Computed values

Calculations on a neutral Si vacancy (site 2 of 2) in GeSi3O8 (space group C2) (24-atom cell) with PBEsol yield an average displacement of first-nearest-neighbor atoms away from the defect site of -0.219 angstrom and a largest atomic shift in the host crystal of 0.521 angstrom.
With PBEsol, we obtain for B substituting for C (site 5 of 5) in TaSi4C5 (space group R3m) (5% B) an a of 3.143 angstrom, a c-axis lattice parameter of 39.22 angstrom, an average distance from the impurity site to the 4 nearest atoms of 1.950 angstrom and an atomic volume change ΔΩ/Ω_0 of 1.043 %.
Calculations on a two-dimensional crystal of tetragonal PbFI (space group P4/nmm, No. 129) (number of layers: 2) with LDA yield an ionization energy of 6.60 eV.
With revPBE, we obtain for a two-dimensional crystal of Ga₆TeSe₅ (remark: doubtful) an ionization energy of 5.39 eV.
Calculations on a (100)-oriented monoclinic PdNi surface (space group C2/m, No. 12) (4.3 Å thick) with EAM (force field) yield a surface formation energy of 1.56 J/m2.
Calculations on monoclinic WMoS₃Se (space group Pm, No. 6) with HSE06 yield a calculated band-gap energy of 1.31 eV.
Calculations on a two-dimensional crystal of 3R-molybdenum ditelluride (number of layers: 2) with LDA (remark: doubtful) yield an electron affinity (EA) of 4.05 eV. As measured, MoTe2 (P63/mmc) has an electron affinity of 4.14 eV (film, 5.6 nm, UPS valence edge combined with the Tauc gap).
Calculations on InAlSb2 (space group R3m) with PW91 (remark: doubtful: it includes the strain energy of another functional's geometry) yield a formation energy from the elements of -0.16 eV/atom.
Calculations on cubic SrCaCrReO₆ (space group F-43m, No. 216) with PBE (remark: doubtful: the cell and its end members may not have kept one structure) yield an E_mix (ref. Sr₂CrReO₆ and Ca₂CrReO₆, both Fm-3m) of 2.386 meV atom⁻¹.
Calculations on the (110) surface of W (tungsten) (6.7 Å thick) with LDA+SOC yield an electronic DOS in a window of about ±0.2 eV centered on the Fermi energy of 0.889 states/eV per atom.
With PBE, we obtain for cubic ordered GaAs₀.₇₅P₀.₂₅ (space group P-43m, No. 215) a calculated largest gap near E_F of 0.482 eV and a calculated highest occupied to lowest unoccupied eigenvalue gap of 0.482 eV. Experimentally, GaAs0.75P0.25 (alloy, F-43m) has a band gap of 1.72 eV (film, photoluminescence).
Calculations on trigonal In₉Al₂GaTe₃Se₉ (space group P31m, No. 157) with r2SCAN+D3(BJ)-ATM+SOC (remark: doubtful: it includes the strain energy of another functional's geometry) yield an E_mix (ref. In₃GaTeSe₃ and In₃AlTeSe₃, both P3m1) of -0.604 meV atom⁻¹.
With PBE, we obtain for a (100)-oriented tetragonal In₂GaP₃ surface (space group I-4m2, No. 119) (6.1 Å thick) an ionization energy of 5.08 eV.
Calculations on a (11-20)-oriented rhombohedral Al₂CS surface (space group R3m, No. 160) (10.4 Å thick) with PBE+D2 (remark: doubtful: it includes the strain energy of another functional's geometry) yield a surface formation energy of 1.42 J/m2.
With PBEsol, we obtain for the (010) surface of orthorhombic HfSiO₄ (hafnium silicate) (space group Cmmm, No. 65) (13.0 Å thick) an electron affinity (EA) of 5.72 eV.
Calculations on the point defect Zn(Ga) in cubic LiPtGa₂ (space group Fm-3m, No. 225) (on 1 of 16 sublattice sites) with PBE (remark: doubtful: it includes the strain energy of another functional's geometry) yield a substitution energy E_sub of -0.14 eV.